CdBe3Se4 [P21] | HSEsol | magnetization M 0.0 μB/atom
HfAu9 [C2/m], (31-1) slab | r2SCAN meta-GGA | specific surface energy 1.0 J m⁻²
LiSiBO4 [I-4], (101) slab | r2SCAN meta-GGA (remark: may be polar) | specific surface energy 1.3 J m⁻²
AgRhSe2 [R3m] | r2SCANh | cell volume per atom 21 Å3/atom
SrMg2P2 [P-3m1] | the study of doping limits (r2SCAN, against HSE06's band edges) | p-type doping limit above the VBM -0.01 eV | E_CBM − E_pin for n-type doping -0.54 eV | max(n-type doping limit below CBM, p-type doping limit above VBM) -0.01 eV
RaTe3O9 [P21/m] | HSE06 hybrid DFT | cell volume per atom 16 Å3/atom
Ga(OH)2Cl [P21/c] | HSE06 hybrid DFT | calculated Eg (direct) 5.62 eV | calculated Eg^SOC 5.62 eV
Zr6O11 [Pmm2], (100) slab | r2SCAN meta-GGA | specific surface energy 1.6 J m⁻²
InAl4P5 [Cmc21] | HSE06 hybrid DFT | calculated Eg (direct) 2.86 eV
GdBi8Ge7SbTe19 [Cm] | r2SCAN+rVV10 | compression modulus 30 GPa
CsCuSnO3 [Cmcm] | r2SCAN+rVV10 | cell volume per atom 20 Å3/atom
SnGe8 [P-3], (11-21) slab | r2SCAN+rVV10 | specific surface energy 1.2 J m⁻²
CsYTe4 [I4/mcm] | r2SCAN+rVV10 (remark: another defect is cheaper) | minimum anti-site pair energy 3.52 eV
ScIn7Ge7O24(CO4) [P1] | r2SCAN meta-GGA | heat of formation -1.9 eV atom⁻¹
Nb3Mo18Tc4S47 [P31m] | r2SCAN+rVV10 | heat of formation -1.0 eV atom⁻¹
NbMnSb [P4/nmm] | r2SCAN meta-GGA | E_hull (compound itself excluded from the hull) 18 meV/atom | total density of states (TDOS) at EF 0.33 per eV per atom
ZnSnP2 [P-4m2] | r2SCAN meta-GGA | modulus of rigidity 44 GPa | Young's modulus E 110 GPa
GdIn7Se20 [P1] | HSE06 hybrid DFT | calculated band gap Eg 2.0 eV
TlIn4Al6IrO18 [P312] | r2SCANh | calculated band gap Eg 1.9 eV
Sr5Mg24Ge18 [Cmmm] | DFT-LDA | modulus of rigidity 38 GPa | Young's modulus E 92 GPa
TlBr [Cmcm] | HSE06 hybrid DFT | calculated Eg (direct) 2.69 eV [measured: TlBr (Pm-3m): smallest direct gap = 3.05 eV (optical)]
LaYAl2O6 [Pbcm] | r2SCAN meta-GGA | calculated band gap Eg 5.2 eV
Zn2SiS4 [I-4] | a hybrid's calculation of manganese's light (HSE06 ΔSCF on r2SCAN+U's structure, scaled to measurement) | emission energy Eem of Mn²⁺ 2.03 eV
LiTa(BO3)2 [R-3] | r2SCAN+U | magnetization M 0.0 μB/atom